Melting point: calculated and measured

### rock-salt BaTe (Fm-3m)
| source | value | notes |
|---|---|---|
| DFT-PBEsol | 1965 K | calculated |
| DFT (r2SCAN) | 2106 K | calculated |
| lab | 1527 °C, or 1800 K | - |
| lab | 1510 °C, or 1783 K | - |

### B2 PdBe (Pm-3m)
| source | value | notes |
|---|---|---|
| DFT (r2SCAN) | 1570 K | calculated |
| lab | 1465 °C, or 1738 K | - |
| lab | 1460 °C, or 1733 K | thermal analysis |

### orthorhombic RuB2
| source | value | notes |
|---|---|---|
| DFT (r2SCAN) | 1875 K | calculated |
| lab | 1600 °C, or 1873 K | incongruent (peritectic) |

### B2 CsBr
| source | value | notes |
|---|---|---|
| DFT (r2SCAN) | 734 K | calculated |
| lab | 636 °C, or 909 K | simple cubic |
| lab | 636.9 °C, or 910 K | - |
| lab | 638 °C, or 911 K | - |
| lab | 908 K | evaluated literature value |

### D023 ZrAl3 (I4/mmm)
| source | value | notes |
|---|---|---|
| DFT (r2SCAN) | 1900 K | calculated |
| PET-MAD corrected by r²SCAN, by thermodynamic integration, by a potential corrected by DFT | 1952 K | calculated |
| lab | 1580 °C, or 1853 K | - |

### PdPb2 (I4/mcm)
| source | value | notes |
|---|---|---|
| DFT-PBEsol | 735.9 K | calculated |
| lab | 454 °C, or 727 K | - |
| lab | 735 K | - |

### matlockite-type PbFBr
| source | value | notes |
|---|---|---|
| DFT (r2SCAN) | 732.5 K | calculated |
| lab | 834 K | PbFCl type |

### zinc-blende GaP
| source | value | notes |
|---|---|---|
| DFT (r2SCAN) | 1752 K | calculated |
| lab | 1730 K | CRC Handbook value |
| lab | 1467 °C, or 1740 K | - |
| lab | 1465 °C, or 1738 K | sphalerite type, under pressure |
| lab | 1750 K | sphalerite |

### B32 LiAl
| source | value | notes |
|---|---|---|
| DFT (r2SCAN) | 974.6 K | calculated |
| DFT-PBEsol | 848.5 K | calculated |
| lab | 700 °C, or 973 K | - |

### LaAg (Pm-3m)
| source | value | notes |
|---|---|---|
| DFT-PBEsol | 1134 K | calculated |
| lab | 835 °C, or 1108 K | - |
| lab | 885 °C, or 1158 K | - |
| lab | 886 °C, or 1159 K | - |

### B1 LiCl
| source | value | notes |
|---|---|---|
| DFT (r2SCAN) | 807.4 K | calculated |
| lab | 883 K | α |
| lab | 613 °C, or 886 K | - |
| lab | 605 °C, or 878 K | NaCl structure |

### orthorhombic MoB
| source | value | notes |
|---|---|---|
| DFT (r2SCAN) | 2686 K | calculated |
| lab | 2873 K | polycrystal, Pirani technique under helium |
| lab | 2550 °C, or 2823 K | β |
| lab | 2872 K | β, orthorhombic, congruent |
| lab | 2560 °C, or 2833 K | β |